Crystal & Space group & Functional & Result & expt. \\
\hline
NbLiCs$_{2}$Te$_{4}$ & Fddd & r2SCAN+rVV10 & nearest neighbours (Nb–Te) 2.62 Å; nearest neighbours (Li–Te) 2.74 Å; nearest neighbours (Cs–Te) 3.87 Å & - \\
La2SnBi6 & C2/m & r2SCAN+rVV10 & states at the Fermi level 0.48 per eV per atom & - \\
Ga$_{4}$Mg$_{2}$Ge & I4/mmm & r2SCAN & states at the Fermi level per eV per atom of its element (Ga 4s) 0.064; states at the Fermi level per eV per atom of its element (Ga 4p) 0.21; states at the Fermi level per eV per atom of its element (Ge 4s) 0.10; states at the Fermi level per eV per atom of its element (Ge 4p) 0.13 & - \\
VF$_{3}$·3H$_{2}$O & R3m & r2SCAN+U+rVV10 shifted to the HSE06 gap & refractive index at 589 nm (across c) 1.51; refractive index at 589 nm (along c) 1.45 & - \\
InMgFrF$_{6}$ & Imma & r2SCAN & mean Bader charge (Fr) 0.96 e; mean Bader charge (Mg) 1.80 e; mean Bader charge (In) 2.20 e; mean Bader charge (F) -0.83 e & - \\
CsHS$_{3}$ & P2$_{1}$ & r2SCAN+rVV10 & quadrupole coupling size (H) 0.088 MHz; highest NQR line (H) 0.069 MHz & - \\
Ag2Co3F8 & C2/m & HSE06 & sizes of the largest moments within atomic spheres (Co) 2.65 μB & - \\
Fe2SnSb2 & C2/c & r2SCAN & volume 21 Å³ per atom & - \\
bulk Janus 2H-MoSeS & - & GW (G₀W₀@r2SCAN) & theoretical least direct gap 1.94 eV; quasiparticle weight at valence top 0.74; quasiparticle weight at conduction bottom 0.76; theoretical band gap with spin-orbit coupling 1.28 eV; theoretical least direct gap with spin-orbit coupling 1.88 eV & MoSeS (P3m1): optical gap 1.78 eV (film, 1 layer, 0 K, photoluminescence of the neutral exciton) \\
Rb$_{2}$GeCl$_{4}$F$_{2}$ & C2/m & r2SCAN+rVV10 & electron effective mass 0.75 electron masses & - \\
C$_{12}$H$_{12}$N$_{2}$Te$_{2}$ & P$\bar{1}$ & r2SCAN+rVV10 & bulk modulus 11 GPa & - \\
Hf2Co & Pnma & r2SCAN & permittivity at 633 nm (ε1) 5.2; permittivity at 633 nm (ε2) 22 & - \\